{"compound": "Rb2SrThSe4", "space_group": "No. 10", "method": "HSE06", "computed energy band gap [eV]": 2.75}
{"compound": "C5H4ClNO2", "space_group": "No. 14", "method": "r2SCAN+rVV10", "computed energy band gap [eV]": 2.26}
{"compound": "NaGaHfBr6", "space_group": "No. 163", "method": "HSE06", "computed energy band gap [eV]": 2.86}
{"compound": "Li2O2", "space_group": "Pnma", "method": "GW (G₀W₀@r2SCAN)", "computed energy band gap [eV]": 6.27, "measured": "Li2O2 (P63/mmc): optical gap = 3.0 eV (powder, 295 K, UV/Vis diffuse reflectance)"}